Computed values

We ran r2SCAN on ZrTa₂C₃ (space group #139) ([100] axis strained uniaxially by -2.4%) and found that its cell volume per atom is 12 Å³/atom.

We ran r2SCAN on Sb₅GaP₅As (space group #25) and found that its cell volume per atom is 27 Å³/atom.

We ran PBEsol on Ta₅VPt₂ (space group #115) (ferromagnetic configuration) and found that its cell volume per atom is 16 Å³/atom.

We ran MACE-MPA-0 (machine-learned potential) on MnPd2Li (space group Fm-3m) and found that its cell volume per atom is 14 Å³/atom.

When B2 RhAl (space group Pm-3m) (-0.75% biaxial strain in the (001) plane) is calculated with MACE-MPA-0 (machine-learned potential), the cell volume per atom is 13 Å³/atom.

When Cu₃InS₆ (space group #65) is calculated with MS-B86bl, the cell volume per atom is 19 Å³/atom.

When Nb₂W₅ (space group #166) (ε_biax = -2% in the (112̄0) plane) is calculated with MACE-MPA-0 (machine-learned potential), the cell volume per atom is 16 Å³/atom.

We ran PBEsol on SiGe2 (space group Fddd) and found that its cell volume per atom is 17 Å³/atom.

We ran r2SCAN on Mg2Sn5S5Se2 (space group R3m) and found that its cell volume per atom is 23 Å³/atom.

When ZrGeSeTe₃ (space group #36) is calculated with r2SCAN+D3(BJ), the cell volume per atom is 29 Å³/atom.

Experiment gives unstrained Ba3Nb2O8 (R-3m) a volume of 17.29 Å³/atom (diffraction). We ran PET-OMat-S+D3(BJ) (machine-learned potential) on palmierite-type Ba₃Nb₂O₈ (ε_biax = -1% in the (0001) plane) and found that its cell volume per atom is 18 Å³/atom.

When V₃Fe₄ (space group #139) (ε_biax = -2% in the (001) plane) is calculated with PET-OMat-S (machine-learned potential), the cell volume per atom is 12 Å³/atom.

We ran r2SCAN on NaYPo2 (space group R-3m) and found that its cell volume per atom is 34 Å³/atom.

We ran r2SCAN on Co₄PtRh₃ (space group #160) (pressurized to 10 GPa) and found that its cell volume per atom is 12 Å³/atom.

We ran PBEsol on Li₃AuI₄ (space group #38) and found that its cell volume per atom is 32 Å³/atom.

When RuNiCu₃Al₅ (space group #99) is calculated with PBEsol, the cell volume per atom is 13 Å³/atom.

When MnGe2 (space group I4/mcm) is calculated with r2SCAN (remark: doubtful), the cell volume per atom is 15 Å³/atom.

When PbCd₃Se₂S₂ (space group #1) (P1 atomic arrangement with 68% mixed pairs) is calculated with PBEsol, the cell volume per atom is 27 Å³/atom.

When YNi₄B (space group #191) (ε_biax = +0.5% in the (0001) plane) is calculated with PBEsol, the cell volume per atom is 12 Å³/atom.

When Zr3Nb2Pt (space group Cmmm) is calculated with PBEsol, the cell volume per atom is 19 Å³/atom.

We ran PBEsol on Y2Ni2Sn (space group Immm) and found that its cell volume per atom is 19 Å³/atom.

We ran TM on SrZrSb (space group #139) (ε_biax = +3.6% in the (001) plane) and found that its cell volume per atom is 30 Å³/atom.

We ran HSE06 on BaAs₂O₆ (space group #15) ([001] axis strained uniaxially by +0.75%) and found that its cell volume per atom is 14 Å³/atom.

When PdSn₃Bi₃ (space group #107) is calculated with PBEsol, the cell volume per atom is 26 Å³/atom.

When Cu₂CdIn₂Se₅ (space group #8) (ε_biax = +0.8% in the (001) plane) is calculated with r2SCAN, the cell volume per atom is 26 Å³/atom.

We ran r2SCAN+SOC on NbAu₃ (space group #59) and found that its cell volume per atom is 17 Å³/atom.

When Ni₃Au₂Ga₂ (space group #166) is calculated with PBEsol, the cell volume per atom is 14 Å³/atom.

We ran r2SCAN on YPd₂Bi (space group #123) (P4/mmm atomic arrangement with 67% mixed pairs) and found that its cell volume per atom is 21 Å³/atom.

We ran HSE06 on Zr₂OsSi₂ (space group #12) and found that its cell volume per atom is 17 Å³/atom.

In experiments on Mg2Ni (P6222), the volume is 17.17 Å³/atom (diffraction). We ran r2SCAN on Mg₂Ni (space group #225) and found that its cell volume per atom is 19 Å³/atom.

We ran HSE06 on HfMnAu₆ (space group #12) ([010] axis strained uniaxially by +1.2%) and found that its cell volume per atom is 18 Å³/atom.

As measured, GaSe (P-6m2) has a volume of 24.14 Å³/atom (diffraction). We ran r2SCAN on gallium selenide (GaSe) (space group #194) and found that its cell volume per atom is 25 Å³/atom.